Computed values

crystal, symmetry, case, expt., method, remark, result
rock-salt PbSe, Fm-3m, "+1% biaxial strain in the (110) plane, other dimensions held", -, GFN1-xTB (tight binding), -, total energy per atom referenced to zero strain 3.626 meV atom⁻¹; mean in-plane normal stress in the tension-positive convention 2.160 GPa
hexagonal-diamond Ge, P63/mmc, -, "Ge (Fd-3m): volume = 22.64 Å³/atom (298 K, diffraction)", r2SCAN meta-GGA, -, mean atomic volume 22.8 Å3/atom
Ca-Mg-Cu compound Ca3MgCu2, P4/mmm, (100)-plane biaxial strain: -0.5%, -, r2SCAN+D3(BJ), -, "near-Fermi-level density of states (DOS, window half-width ≈ 0.2 eV) 0.777 states/eV per atom; total energy per atom referenced to zero strain 0.232 meV atom⁻¹; mean in-plane normal stress in the tension-positive convention -0.316 GPa"
Co-Ni-Cd compound CoNiCd2, P4/mmm, -, -, DFT-LDA, without LO-TO splitting, highest Γ-point phonon frequency 240 1/cm
cadmium aluminum bismuth sulfide CdAlBiS, R3m, -, -, DFT (PBEsol), without LO-TO splitting, highest Γ-point phonon frequency 398 1/cm
scandium copper silicide ScCuSi, P63/mmc, (0001)-plane biaxial strain: -1.6%, -, HSE06 hybrid DFT, without LO-TO splitting, highest Γ-point phonon frequency 375 1/cm
LaIrGeN, P4/nmm, -, -, DFT (PBEsol), -, C33 308.8 GPa; C44 70.35 GPa; VRH Poisson's ratio 0.301; longitudinal wave velocity of the polycrystalline aggregate 5.001 km/s; polycrystalline shear wave velocity 2.666 km/s; θ_D from the mean sound velocity 344.0 K
LaSeCl, Pnma, -, -, optB88-vdW, -, mean atomic volume 25.5 Å3/atom
Ti-Nb-Mo compound TiNbMo4, F-43m, -, -, MS1, -, mean atomic volume 16.9 Å3/atom
W2Nb4C5Si, P3m1, -, -, DFT (PBEsol), -, lowest optical-branch frequency at the BZ center (negative for an imaginary mode) 58.50 1/cm; ab-plane electron-phonon resistivity at 300 K 39.71 micro-ohm cm; phonon contribution to the c-axis resistivity at 300 K 1902 micro-ohm cm; electron-phonon mass enhancement parameter λ 0.848; electron mean free path at 300 K 3.032 nm
Sr-Ag-Pd-Ga compound SrAgPd2Ga, I-4m2, -, -, DFT (PBEsol), -, incompressibility 81 GPa
ordered Mg0.75Cd0.25S, P-43m, -2.25% strain applied along the [001] axis, -, GLLB-SC, -, computed minimum vertical band gap 4.758 eV